With HSE12s, we obtain for GaGd₃O (space group Pm3̄m) (-1.2% [001] uniaxial strain) (remark: not the ground state) a volume of 21.8 Å³/atom.
When TaS2 (Fmm2) is measured, the volume is 35.06 Å³/atom (diffraction). With SCAN+rVV10, we obtain for 1T-TaS₂ (space group P3̄m1) a volume of 19.2 Å³/atom.
Calculations on ordered PbSe₀.₅Te₀.₅ (space group Pmc2₁) with DFT-PBEsol yield a volume of 37.7 Å³/atom.
Calculations on ordered SrMnSn₀.₅Ge₀.₅ (space group Imma) with PET-OMat-S (machine-learned potential) (remark: not the ground state) yield a volume of 26.8 Å³/atom.
With DFT (r2SCAN), we obtain for ordered Ga₀.₄Al₀.₆P (space group C2) a volume of 20.4 Å³/atom.
With PET-OMAD-S (machine-learned potential), we obtain for In5P3Sb2 (space group R3m) a volume of 28.8 Å³/atom.
With DFT-PBEsol, we obtain for CuPt-ordered InAlP2 (space group R3m) (-1% biaxial strain in the (0001) plane) a volume of 22.5 Å³/atom.
Calculations on Pb3S2Se (space group P-3m1) with DFT (LDA) yield a volume of 25.7 Å³/atom.
With PET-OMat-S (machine-learned potential), we obtain for IrTaCa (space group P4/nmm) a volume of 23.7 Å³/atom.
Calculations on TaAg₂AsO₆ (space group P1̄) with SevenNet-l3i5 (machine-learned potential) yield a volume of 15.3 Å³/atom.
Measurements on AgAlSe2 (I-42d) find a volume of 23.83 Å³/atom (diffraction). With DFT-PBEsol, we obtain for AgAlSe2 (space group P42/m) a volume of 28.1 Å³/atom.
Calculations on RuPbTeO₆ (space group P312) (pressure: 5 GPa) with vdW-DF2 yield a volume of 14.5 Å³/atom.